When unstrained C (diamond, Fd-3m) is measured, the highest zone-centre phonon is 1332 cm⁻¹ (single crystal, T2g, Raman). DFT (r2SCAN) predicts that C (Fd-3m) (+1.6% uniaxial strain along [001]) (remark: without LO-TO splitting) has a highest optical phonon frequency at Γ of 1312 cm-1.

PET-OMat-S (machine-learned potential) gives InAuCuSb (P3m1) (remark: without LO-TO splitting) a highest optical phonon frequency at Γ of 191 cm-1.

PET-OMat-S (machine-learned potential) predicts that half-Heusler HfNiSi (remark: without LO-TO splitting) has a highest optical phonon frequency at Γ of 306 cm-1.

As measured, unstrained CaO (Fm-3m) has a highest zone-centre phonon of 295 cm⁻¹ (infrared dielectric response). DFT (PBEsol) predicts that rock-salt CaO (Fm-3m) (+3.6% biaxial strain in the (001) plane) (remark: without LO-TO splitting) has a highest optical phonon frequency at Γ of 325 cm-1.

In experiments on ZnO (P63mc), the highest zone-centre phonon is 552 cm⁻¹ (the silent B1 mode, at 10 K, by inelastic neutron scattering, on a single crystal). DFT (PBEsol) predicts that ZnO (F-43m) (remark: without LO-TO splitting) has a highest optical phonon frequency at Γ of 385 cm-1.

DFT (PBEsol) predicts that AgCu₂Al (P6̄m2) (remark: without LO-TO splitting) has a highest optical phonon frequency at Γ of 281 cm-1.

When unstrained LiCoO2 (rhombohedral layered, R-3m) is measured, the highest zone-centre phonon is 595 cm⁻¹ (Raman spectroscopy). PET-OMAD-S (machine-learned potential) predicts that layered LiCoO₂ (-0.75% (0001) biaxial strain) (remark: without LO-TO splitting) has a highest optical phonon frequency at Γ of 597 cm-1.

DFT (PBEsol) gives CuIr (P4/mmm) (remark: without LO-TO splitting) a highest optical phonon frequency at Γ of 252 cm-1.